Calculated properties

## Hf2TiC2N (#107)
DFT-PBEsol results
formation energy: -1.33 eV per atom

## PbSiS4 (P-4m2), on the lattice of GeSiS4
DFT (LDA) results
elastic constant C11: 188.1 GPa
elastic constant C12: 13.87 GPa
elastic constant C13: 32.22 GPa
elastic constant C33: 63.92 GPa
elastic constant C44: 16.29 GPa

## Cd2SeTe (#160)
SCAN results
remark: doubtful: it includes the strain energy of another functional's geometry
formation energy: -0.56 eV per atom

## wurtzite SiGe (#186), uniaxial strain ε = -1.2% along [0001]
MACE-MPA-0 (machine-learned potential) results
remark: without LO-TO splitting
highest zone-center phonon frequency: 324 cm⁻¹
observed: Si0.5Ge0.5 (diamond-type random alloy, Fd-3m): highest zone-centre phonon 490 cm⁻¹ (film, 300 K, Raman scattering)

## yttrium aluminum nitride (YAlN2) (#160)
DFT-PBE results
density: 4.142 g/cm³
mean distance to the nearest neighbour: 2.002 Å
lattice constant a: 3.412 Å
lattice constant c: 17.17 Å
mean distance from the Y site to its 4 nearest neighbours: 2.212 Å

## Fe2PtNi (Pmm2), -1.5% biaxial strain in the (010) plane
CHGNet 0.3.0 (machine-learned potential) results
volume: 12.3 Å³ per atom

## scandium indium nitride (Sc6InN7) (#166), ε_biax = +3% in the (0001) plane
PET-MAD-S 1.6 (machine-learned potential) results
energy relative to the unstrained cell: 28.12 meV/atom
mean in-plane stress, positive in tension: 12.42 GPa

## GaSe, sheet, -0.8% biaxial strain in its plane
DFT-PBEsol results
calculated band gap: 2.29 eV

## hcp lanthanum metal, uniaxial strain ε = +1.2% along [11-20]
DFT (LDA) results
density of states within about 0.2 eV of the Fermi level: 1.686 states/eV per atom
mean Fermi velocity: 3.940 10⁵ m/s
energy relative to the unstrained cell: 0.791 meV/atom
uniaxial stress, positive in tension: 0.411 GPa

## Sb2Te3 (R-3m), -1% biaxial strain in the (0001) plane
r2SCAN+D4 results
energy relative to the unstrained cell: 1.644 meV/atom
mean in-plane stress, positive in tension: -0.784 GPa

## delafossite YCuO2 (R-3m), +1% uniaxial strain along [0001], other dimensions held
DFT-PBE results
calculated band gap: 2.71 eV
observed: unstrained YCuO2 (phase not stated): optical gap 3.5 eV

## KH2PO3Te (#8), uniaxial strain ε = +2.4% along [010]
SCAN results
hole mass (harmonic mean over directions): 1.485 m_e
energy relative to the unstrained cell: 1.192 meV/atom
uniaxial stress, positive in tension: 1.081 GPa

## titanium vanadium oxide (TiVO4) (#8), uniaxial strain ε = +1% along [010]
DFT-PBE results
largest spin moment on one atom: 0.992 μB
energy relative to the unstrained cell: 0.765 meV/atom
uniaxial stress, positive in tension: 2.262 GPa

## lithium strontium aluminum telluride (Li3SrAlTe4) (#215)
HSEsol results
calculated smallest direct gap: 2.154 eV

## TiSiO4 (F-43m)
DFT-PBEsol results
calculated smallest direct gap: 4.360 eV

## HfSSe (#160), uniaxial strain ε = +1% along [1-100]
DFT-PBE results
lattice constant c: 18.29 Å
density: 6.434 g/cm³
mean distance to the nearest neighbour: 2.601 Å
shortest distance from Hf to its first shell of neighbours: 2.551 Å
longest distance from Hf to its first shell of neighbours: 2.705 Å
mean transverse strain: -0.210 %

## Sn5SSeTe3 (#107), ε_biax = +1% in the (110) plane
CHGNet 0.3.0 (machine-learned potential) results
volume: 31.2 Å³ per atom

## gallium(II) telluride (GaTe), two-dimensional structure, in-plane ε_xx = ε_yy = +2.4%
DFT (LDA) results
calculated band gap: 1.38 eV

## fcc titanium
EAM (force field) results
volume: 17.9 Å³ per atom
observed: Ti (P63/mmc): volume 17.64 Å³/atom (diffraction)

## intermetallic CoFe (#164), biaxially strained by -1.5% in the (10-10) plane, cell otherwise fixed
DFT-PBEsol results
remark: doubtful
net magnetic moment: 0.00 μB per atom
observed: unstrained CoFe (CsCl type (B2), Pm-3m): saturation moment per atom 2.35 μB (atomically ordered)

## Ba2TiMoO6 (P4/mmm), -1.5% biaxial strain in the (001) plane
DFT-PBE results
volume: 13.0 Å³ per atom

## GeSi3C4 (P3m1), -0.75% uniaxial strain along [0001]
HSE06@PBE results
calculated smallest direct gap: 4.342 eV

## GeSi2O6 (#21), biaxially strained by +1.6% in the (010) plane, cell otherwise fixed
PBEsol+D3(BJ) results
remark: doubtful
hole mass (harmonic mean over directions): 4.667 m_e

## gallium aluminum arsenide (GaAlAs2) (#5)
HSE06@PBE results
calculated band gap: 1.59 eV

## tantalum tungsten nitride (TaWN2) (#25), ε_biax = +0.5% in the (010) plane
MACE-MPA-0 (machine-learned potential) results
volume: 10.4 Å³ per atom

## NbWMo2Se8 (P-6m2)
rev-vdW-DF2 results
volume: 20.9 Å³ per atom

## InBP2 (#115)
rSCAN results
hole mass (harmonic mean over directions): 0.215 m_e

## Li2HgSi2O6 (R-3)
MACE-MPA-0 (machine-learned potential) results
formation energy: -1.98 eV per atom

## Al3In2As4Sb (#160)
PET-OMat-S+D3(BJ) (machine-learned potential) results
volume: 26.3 Å³ per atom

## Al2Zn3Ge3N8 (#35)
PET-OMAD-S (machine-learned potential) results
shear modulus (Hill average): 82.30 GPa
Young's modulus (Hill average): 212.5 GPa

## Al2In6P7As (#156)
PBEsol+D3(BJ) results
hole mass (harmonic mean over directions): 0.201 m_e

## wurtzite GaN (P63mc), +1% biaxial strain in the (0001) plane
DFT-PBE results
volume: 12.1 Å³ per atom
observed: unstrained GaN (P63mc): volume 11.52 Å³/atom (diffraction)